ordered Mg0.25Zn0.75O (P-43m, cubic) by HSE => calculated E_gap 3.06 eV [measured: Mg0.25Zn0.75O (alloy, wurtzite, P63mc): band gap 3.8 eV (film, 300 K, optical absorption)]